compound & symmetry & case & functional & remark & computed energy band gap [eV] & lab value \\
\hline
GaAgCs$_{2}$Br$_{6}$ & P2$_{1}$/m, No. 11 & - & DFT-HSE06 & - & 3.08 & - \\
Ba$_{2}$PBr & P6$_{3}$/mmc, No. 194 & - & r2SCAN+rVV10 & - & 1.53 & - \\
orthorhombic CrLuO$_{3}$ & - & - & DFT-r2SCAN & - & 2.55 & - \\
Ti2FeNiSb2 & R3m & - & DFT-HSE06 & - & 1.51 & - \\
Be$_{2}$SrN$_{2}$ & I4/mcm, No. 140 & - & DFT-HSE06 & - & 3.14 & - \\
HfSrO$_{3}$ & R$\bar{3}$c, No. 167 & start: r²SCAN & GW (G₀W₀@r2SCAN) & - & 6.42 & HfSrO3 (cubic perovskite, Pm-3m): band gap = 6.1 eV \\
ZrRhTlS$_{4}$ & C2/c, No. 15 & - & DFT-HSE06 & - & 1.45 & - \\
KH$_{4}$F$_{5}$ & P422, No. 89 & - & r2SCAN+rVV10 & - & 8.41 & - \\
HfCo3 & Pm-3m & - & DFT-r2SCAN & - & 0.00 & - \\
Be$_{3}$Fe & I4/mmm, No. 139 & - & DFT-r2SCAN & - & 0.09 & - \\
TaTm$_{5}$Ba$_{14}$O$_{24}$ & R$\bar{3}$, No. 148 & - & DFT-HSE06 & 4f levels left out & 4.72 & - \\
stibiotantalite (TaSbO$_{4}$) & - & - & DD-r2SCANH with spin-orbit coupling & - & 4.67 & band gap = 3.7 eV (powder, diffuse reflectance) \\
Ta$_{3}$Ac$_{2}$K$_{3}$O$_{12}$ & R3, No. 146 & - & DFT-HSE06 & - & 4.95 & - \\
ordered K$_{1.5}$Na$_{0.5}$O & P4$_{2}$/mcm, No. 132 & - & DFT-HSE06 & - & 3.04 & - \\
M-fergusonite TaDyO$_{4}$ & - & - & DFT-HSE06 & 4f levels left out & 5.73 & - \\
PdNi$_{3}$Li$_{2}$Ge$_{2}$ & R3m, No. 160 & - & DFT-r2SCAN & - & 0.00 & - \\
Li$_{4}$PO$_{4}$F & P$\bar{1}$, No. 2 & - & DFT-HSE06 & - & 7.94 & - \\
ordered Zr$_{0.5}$Ti$_{0.5}$NCl & P2$_{1}$/m, No. 11 & - & r2SCAN+rVV10 & - & 1.44 & - \\
Tl$_{2}$Au$_{3}$Li$_{2}$ & P6/mmm, No. 191 & - & DFT-r2SCAN & - & 0.00 & - \\
ordered KW$_{1.5}$Mo$_{1.5}$S$_{3}$ & P$\bar{6}$, No. 174 & - & DFT-HSE06 & - & 0.63 & - \\
Ba$_{2}$NaTe$_{3}$ & C2/m, No. 12 & - & DFT-HSE06 & - & 1.21 & - \\
Li2BeC & P63/mmc & - & DFT-r2SCAN & - & 0.00 & - \\
Hf$_{2}$SrRaO$_{6}$ & Imm2, No. 44 & - & DFT-HSE06 & - & 5.47 & - \\
TiCrAgSe$_{4}$ & Ima2, No. 46 & - & DFT-r2SCAN & - & 0.22 & - \\